Calculated properties

formula & space group & experiment & functional & volume [Å³/atom] \\
\hline
OsRh2Pt & I4/mmm & - & DFT-r2SCAN & 14 \\
triclinic Cs$_4$Sb$_4$TeSe$_4$S$_3$ & P$\bar{1}$ & - & r2SCAN+rVV10 & 35 \\
orthorhombic MgCdS$_2$ & Pna2$_1$ & - & r2SCAN+rVV10 & 24 \\
triclinic HgMnO$_3$ & P$\bar{1}$ & - & r2SCAN+U & 12 \\
monoclinic BiRhS & P2$_1$/c & - & DFT-r2SCAN & 21 \\
rhombohedral Gd$_6$Y$_6$Mg$_3$Al$_{10}$Si$_6$O$_{48}$ & R$\bar{3}$ & - & DFT-r2SCAN & 11 \\
willemite-II Si$_3$N$_4$ & I$\bar{4}$3d & Si3N4 (P63/m): volume = 10.39 Å³/atom (200 K, diffraction) & DFT-r2SCAN & 10 \\
tetragonal Zr$_{30}$Ag$_5$In$_{12}$Ga & I422 & - & DFT-PBEsol & 21 \\
Ta5Ni21Pt5Te10 & I4 & - & DFT-r2SCAN & 17 \\
tetragonal Th$_2$N$_2$Te & I4/mmm & volume = 21.81 Å³/atom (diffraction) & DFT-HSE06 & 22 \\
orthorhombic CoMoTeO$_6$ & P2$_1$2$_1$2 & volume = 13.10 Å³/atom (diffraction) & r2SCAN+U+rVV10 & 13 \\
cubic Cs$_2$InAlF$_6$ & Fm$\bar{3}$m & - & DFT-r2SCAN & 18 \\